When Ti$_{3}$CoPd$_{2}$Ge$_{3}$ (titanium cobalt palladium germanide) in Amm2 (-2% uniaxial strain along [001]) is calculated with PET-MAD-S 1.6 (machine-learned potential), the ΔE vs. the undeformed cell is 3.233 meV atom⁻¹ and the uniaxial normal stress (compression negative) is -3.526 GPa.
We ran RPBE on WP (tungsten phosphide) in Fm-3m (at 2.5 GPa) (remark: doubtful: it includes the strain energy of another functional's geometry) and found that its enthalpy difference with respect to the WC-type structure is 804.1 meV atom⁻¹.
When InB$_{2}$AlP$_{4}$ in Amm2 is calculated with HSE06@PBE, the calculated direct band gap is 1.102 eV.
When HfSn intermetallic in Pnma is calculated with rev-vdW-DF2 (remark: doubtful), the N(E) within ~0.2 eV of E$_{F}$ is 0.233 states/eV per atom.
When rock-salt SnTe is calculated with optB88-vdW, the average volume per atom is 33 Å3/atom. Experimentally, it has a volume of 31.55 Å³/atom (diffraction).
We ran GGA-PBE on Co$_{2}$Ni$_{2}$Cu intermetallic in R-3m (remark: doubtful: it includes the strain energy of another functional's geometry) and found that its enthalpy of formation is 0.1 eV atom⁻¹.
We ran MACE-MPA-0 (machine-learned potential) on Cd$_{2}$Zn$_{3}$SeTe$_{4}$ in R3m and found that its lowest zone-center optical phonon frequency (negative if imaginary) is 25.28 cm⁻¹.
When GaBN$_{2}$ in P-62m (at 1 GPa) is calculated with r2SCAN+rVV10, the average volume per atom is 11 Å3/atom.